## Ac₂Cu₂O₅ [Pbam, no. 55]
r2SCAN linear response, Monte Carlo results
Néel temperature by linear response: 232 K

## hexagonal NiSe [P63/mmc]
r2SCAN linear response, Monte Carlo results
Néel temperature by linear response: 621 K

## SrTcO₃ [Pnma, no. 62], transition: Néel
r2SCAN linear response, Monte Carlo results
Néel temperature by linear response: 793 K
experiment: SrTcO3 (perovskite): Néel temperature = 1023 K

## V₄O₉(OH) [Aem2, no. 39], transition: Néel
r2SCAN+U linear response, Monte Carlo results
Néel temperature by linear response: 9.0 K

## BaNdCuO₂(BO₃) [P4bm, no. 100]
r2SCAN linear response, Monte Carlo results
Néel temperature by linear response: 192 K

## chalcopyrite CuFeS₂, transition: Néel
r2SCAN linear response, Monte Carlo results
Néel temperature by linear response: 718 K
experiment: Néel temperature = 825 K (chalcopyrite)

## NiFe₂O₄ [Pma2, no. 28], transition: Néel
r2SCAN+U linear response, Monte Carlo results
Néel temperature by linear response: 618 K

## Fe₂O₃ [Pmma, no. 51], transition: Néel
r2SCAN+U linear response, Monte Carlo results
Néel temperature by linear response: 759 K
experiment: Fe2O3 (R-3c): Néel temperature = 955 K